Simulation summary

Crystal; Symmetry; Case; Theory; Remark; Result; measured
lithium hexafluorohafnate; P3̄1m; -; r2SCAN+rVV10; -; calculated band gap 8.29 eV; -
BaAg₂SnSe₄; I222; -; r2SCAN+rVV10; -; "density 5.89 g/cm³; energy above competing phases -24 meV/atom; cohesive energy 3.72 eV/atom"; density = 5.88 g/cm³ (orthorhombic, X-ray density)
NpIn₃; Pm3̄m; -; DFT-r2SCAN; -; "density 9.68 g/cm³; energy above competing phases -93 meV/atom"; -
NbNi₂Be₃; P6/mmm; -; PBEsol, Reuss's bound at 300 K; -; Reuss bulk modulus at 300 K by PBEsol 182.2 GPa; -
Ti₂SiO₆; P4₂/mnm; -; DFT-PBE; -; net magnetic moment 0.00 μB/atom; -
AcPt2Ge2; I4/mmm; -; DFT-r2SCAN; -; volume 20.7 Å³/atom; -
MnNbI₆; P3̄1m; -; r2SCAN+U+rVV10; the magnetic order is undecided; lead of parallel spins over the best other order 0.0 meV per magnetic atom; -
Ca₃SbP; Pm3̄m; -; AFQMC on the volume (with the RPA's size correction and r2SCAN+rVV10's curve); -; "volume by AFQMC 30.93 Å³ per atom; bulk modulus by AFQMC 41 GPa"; -
YbBi₂O₄Br; P4/mmm; -; DFT-r2SCAN; -; net magnetic moment 0.00 μB/atom; -
La₂MgAl₃; R3̄m; -; DFT-r2SCAN; -; volume 23.5 Å³/atom; -
CrSeCl; Pmmn; transition: Curie; r2SCAN+rVV10 fit to orders, mean field; -; mean-field Curie temperature by the fit to orders 305 K; -
ZnCl2; R-3m; -; r2SCAN+rVV10; -; net magnetic moment 0.00 μB/atom; -
LuIr2; I4/mmm; -; DFT-PBE; -; net magnetic moment 0.18 μB/atom; -
GaVMoO₇; Ama2; -; DFT-PBE; -; "density 2.99 g/cm³; energy above competing phases 28 meV/atom; cohesive energy 5.66 eV/atom"; -
Li4Ca2CuN3; Cmmm; -; DFT-HSE06; -; calculated band gap 1.41 eV; -
LuNiGe₃; Cmmm; -; DFT-r2SCAN; -; calculated band gap 0.00 eV; -
KSrNiSb; Pnma; -; DFT-r2SCAN; -; formation energy -0.45 eV/atom; -
Sc₂Cu₈Be₉; R3̄m; -; DFT-r2SCAN; -; volume 10.9 Å³/atom; -
YPdSn; P6̄2m; -; DFT-r2SCAN; -; formation energy -0.98 eV/atom; -
alpha-tin(II) selenide; -; -; r2SCAN+rVV10; -; volume 27.2 Å³/atom; SnSe (Fm-3m): volume = 27.27 Å³/atom (diffraction)
CoTiSb2O6; I-42d; -; r2SCAN+U; -; calculated least direct gap 2.89 eV; -
NiAu₂GeO₄; P2/m; -; r2SCAN+U; -; calculated least direct gap 0.26 eV; -
vacancy-ordered double perovskite Rb₂HfBr₆; -; gap: HSE06, wavelength: 589, thickness: 500; r2SCAN+rVV10 with independent particles and HSE06's gap; -; "spread of the onset of absorption between polarisations 0.00 eV; absorption coefficient at 589 nm 0.00 per μm; electronic permittivity by independent particles 3.53; Abbe number 21.9"; -
CrSb₃O₆; R3m; -; r2SCAN+U; -; formation energy -1.55 eV/atom; -